* C$_{18}$H$_{10}$Cl$_2$O$_2$S$_2$ [P$\bar{1}$], at 1.5 GPa: r2SCAN+D3(BJ) computed minimum vertical band gap 1.342 eV; vs experimental value: C18H10Cl2O2S2 (P-1) at ambient pressure: optical gap 2.08 eV (295 K, optical spectroscopy)
* Hf$_5$MnCo$_4$ [P4/mmm]: r2SCAN average volume per atom 15.8 Å^3/atom
* MnAl$_6$Ga$_2$ [P$\bar{6}$2m]: PBEsol formation energy from the elements -0.09 eV atom⁻¹
* Rb$_2$KAg$_3$Sb$_2$ [R$\bar{3}$m], +2% biaxial strain in the (10-10) plane: r2SCAN strain perpendicular to the (10$\bar{1}$0) plane -2.106 %
* Hf3Ta3In2 [I4mm]: AM05 N(E) within ~0.2 eV of E$_F$ 0.736 states/eV per atom
* MoTlOCl$_4$ [C2]: r2SCAN+rVV10 hole effective mass m$_h$* harmonically averaged over directions 1.080 mₑ, largest local magnetic moment (spin contribution) 0.837 μ_B
* TiZn$_2$Al$_5$ [C2/m], -2% biaxial strain in the (010) plane: r2SCAN average volume per atom 15.4 Å^3/atom
* BiAs$_3$Se$_6$ [P2$_1$/m], +1.5% biaxial strain in the (001) plane, other dimensions held: evGW0@r2SCAN (remark: doubtful: the step to a band edge, which was taken from another method's bands, may not hold here) computed band gap 0.94 eV
* IrCo3 [Imm2], +1.6% biaxial strain in the (001) plane: HSE06 computed band gap 0.00 eV
* VMo$_3$S$_7$Se [Cm]: r2SCAN N(E) within ~0.4 eV of E$_F$ 0.283 states/eV per atom
* Ir$_3$Rh$_3$Pt$_2$Al$_8$ [Fmm2], Fmm2 order with 43% unlike pairs: rev-vdW-DF2 N(E) within ~0.4 eV of E$_F$ 0.278 states/eV per atom
* Sc2GaSb [Cmcm]: MACE-MPA-0 (machine-learned potential) lowest optical phonon frequency at Γ (imaginary shown as negative) 50.43 cm⁻¹
* Mo3Pd2 [I4/mmm]: HSE06 computed band gap 0.00 eV
* Li$_2$ZnGeSe$_4$ [I$\bar{4}$2m]: PBEsol average volume per atom 22.7 Å^3/atom; vs experimental value: Li2ZnGeSe4 (Pc): volume 23.15 Å³/atom (296 K, diffraction)
* Hf$_2$OsAl$_3$ [P6$_3$/mmc]: HSE06 bulk modulus B$_0$ 166 GPa
* Tm$_2$PdPtAs$_2$ [P$\bar{4}$m2]: PET-OMat-S (machine-learned potential) bulk modulus B$_0$ 105 GPa
* KAuCl4 [P21/c], +0.8% uniaxial strain along [010]: WC computed band gap 1.18 eV
* TiIr$_3$SiGe [P$\bar{6}$m2]: PBEsol formation energy from the elements -0.19 eV atom⁻¹
* Cd4Se3Te [Cm], +2.4% biaxial strain in the (100) plane: LDA (remark: doubtful: the gap is so narrow that the bands may be crossed or inverted) computed band gap 0.13 eV
* Hf$_2$AlN [R$\bar{3}$m]: MACE-MPA-0 (machine-learned potential) average volume per atom 15.7 Å^3/atom
* Hf$_4$N$_3$ [R$\bar{3}$m], -3% biaxial strain in the (0001) plane: r2SCAN strain perpendicular to the (0001) plane 1.944 %
* Mn$_2$CoIn [F$\bar{4}$3m], +1.2% biaxial strain in the (001) plane: rSCAN (remark: doubtful) total magnetic moment per atom 0.46 μB/atom; vs experimental value: unstrained Mn2CoIn (F-43m): saturation moment per atom 0.475 μB (polycrystal, 5 K, SQUID)
* Y$_6$As$_2$Sb$_3$Bi [C2/m]: OFR2 (remark: doubtful: it includes the strain energy of another functional's geometry) formation energy from the elements -1.37 eV atom⁻¹
* MnCu$_4$Al$_5$ [P4/mmm]: PBEsol+DMFT highest long-lived on-site d-electron moment in the paramagnetic (PM) phase 1.053 μ_B, largest instantaneous d-shell moment m$_{inst}$ 2.077 μ_B, mass enhancement factor 1.950